Calculated properties

Sc3Ni2Zn (P4/mmm, no. 123) was studied in HSE, where its volume per atom equals 16.7 A^3/atom.
NbTiGe (P-62m, no. 189) was studied in GGA-PBEsol, where its volume per atom equals 16.1 A^3/atom.
ordered Cd0.75Hg0.25S (R3m, no. 160) was studied in PET-MAD-S 1.6 (machine-learned potential), where its volume per atom equals 25.6 A^3/atom.
ordered Ge0.625Si0.375 (Cm, no. 8) was studied in LDA, where its volume per atom equals 20.9 A^3/atom.
ScBa2TaO6 (Amm2, no. 38) was studied in PET-MAD-S 1.6+D3(BJ) (machine-learned potential), where its volume per atom equals 13.9 A^3/atom.
Within HISS+SOC, WTaN2 (P3m1, no. 156) is found to have a volume per atom of 12.2 A^3/atom.
Within AM05, Cd2SiO4 (C2/m) is found to have a volume per atom of 10.9 A^3/atom.
KAgF6 (R-3m, no. 166) (at 3 GPa) was studied in SCAN+rVV10, where its volume per atom equals 13.0 A^3/atom.
Within PET-MAD-S 1.6 (machine-learned potential), Ga5N2PSbAs (Cm, no. 8) is found to have a volume per atom of 18.0 A^3/atom.
Within HISS, CsMg4PAs2 (P4/mmm, no. 123) (at 3 GPa) is found to have a volume per atom of 24.1 A^3/atom.
CdTe (cadmium(II) telluride) was studied in GGA-PBEsol, where its volume per atom equals 34.4 A^3/atom. Experiment gives CdTe (F-43m) a volume of 34.01 Å³/atom (diffraction).
Zn2SnGePAs3 (P1, no. 1) was studied in r2SCANh, where its volume per atom equals 23.1 A^3/atom.
TiZr4S3Se7 (P3m1, no. 156) was studied in rVV10, where its volume per atom equals 24.5 A^3/atom.
Within r²SCAN, YCoRuP2 (F222) is found to have a volume per atom of 14.5 A^3/atom.
Within AM05, SrLaZnIn (F-43m, no. 216) is found to have a volume per atom of 29.2 A^3/atom.
Within HSE, La3Zn2 (Immm, no. 71) is found to have a volume per atom of 29.1 A^3/atom.
Within GGA-PBEsol, BeCdSe2 (Cm) (at 1 GPa) is found to have a volume per atom of 21.5 A^3/atom.
ScZrAl (P4/nmm) was studied in r2SCAN+D3(BJ)-ATM, where its volume per atom equals 20.7 A^3/atom.
Ga2BAs3 (I-4m2, no. 119) (+3% biaxial strain in the (001) plane) was studied in r²SCAN, where its volume per atom equals 20.3 A^3/atom.
Within PET-OMAD-S (machine-learned potential), Y3Ru2Ag (P4/mmm) is found to have a volume per atom of 20.3 A^3/atom.
Within GGA-PBEsol, NaAuO2 (sodium aurate) (Cmcm, no. 63) is found to have a volume per atom of 14.9 A^3/atom.
NiSi2 (Fm-3m) (+3.6% biaxial strain in the (111) plane) was studied in HSE, where its volume per atom equals 13.7 A^3/atom. Experiment gives unstrained NiSi2 (Fm-3m) a volume of 13.17 Å³/atom (diffraction).
Within GGA-PBEsol, Zr2InN MAX phase (+2% biaxial strain in the (11-20) plane) is found to have a volume per atom of 17.5 A^3/atom.
CaAgIn5 (P4/mmm, no. 123) was studied in optPBE-vdW, where its volume per atom equals 26.5 A^3/atom.